Computed values

Q: What does vdW-DF3-opt2 give for IrSi$_{3}$ (P6$_{3}$mc, No. 186)?
A: The formation energy is 0.12 eV per atom.

As measured, LiClO4 (Pnma) has a formation enthalpy of -381 kJ/mol (298.15 K, evaluated thermochemical table).
Task: estimate the HSE06 result for LiClO4 (Pnma).
Answer: formation energy -0.56 eV per atom

Q: What does HSEsol give for β-Bi$_{2}$Mo$_{2}$O$_{9}$?
A: The formation energy is -1.71 eV per atom.

Measurements on ScIr (Pm-3m) find a formation enthalpy of -180 kJ/mol (give or take 0.031, by direct synthesis calorimetry).
Q: What does AM05 give for B2 ScIr (Pm-3m)?
A: The formation energy is -0.96 eV per atom.

As measured, BiSI (Pnma) has a formation enthalpy of -121.2 kJ/mol (powder, 298 K, EMF with an ionic-liquid electrolyte).
Task: estimate the revPBE+D3 result for demicheleite-(I) (BiSI) (Pnma).
Answer: formation energy -0.49 eV per atom

Q: What does r2SCAN give for Ga$_{2}$S$_{5}$Sn$_{2}$ (Pna2$_{1}$, No. 33)?
A: The formation energy is -0.69 eV per atom.

Task: estimate the r2SCAN+D4 result for cadmium thiogallate (CdGa$_{2}$S$_{4}$).
Answer: formation energy -0.85 eV per atom

Task: estimate the r2SCAN+D3 result for Pb2MnO4 (P-421c).
Answer: formation energy -1.64 eV per atom

Measurements on Bi2S3 (Pnma) find a formation enthalpy of -143.1 kJ/mol (orthorhombic, 298 K).
Q: What does r2SCAN-L give for stibnite-type Bi$_{2}$S$_{3}$?
A: The formation energy is -0.46 eV per atom.

Q: What does revPBE give for Ba$_{3}$Er$_{2}$P$_{4}$S$_{16}$ (Pbcn, No. 60)?
A: The formation energy is -1.13 eV per atom.

Task: estimate the r2SCAN result for AuI$_{3}$Rb (C2/m, No. 12).
Answer: formation energy -0.79 eV per atom

In experiments on LaH2 (Fm-3m), the formation enthalpy is -48.3 kcal/mol (298 K).
Q: What does vdW-DF3-opt2 give for fluorite-type LaH2 (Fm-3m)?
A: The formation energy is -0.68 eV per atom.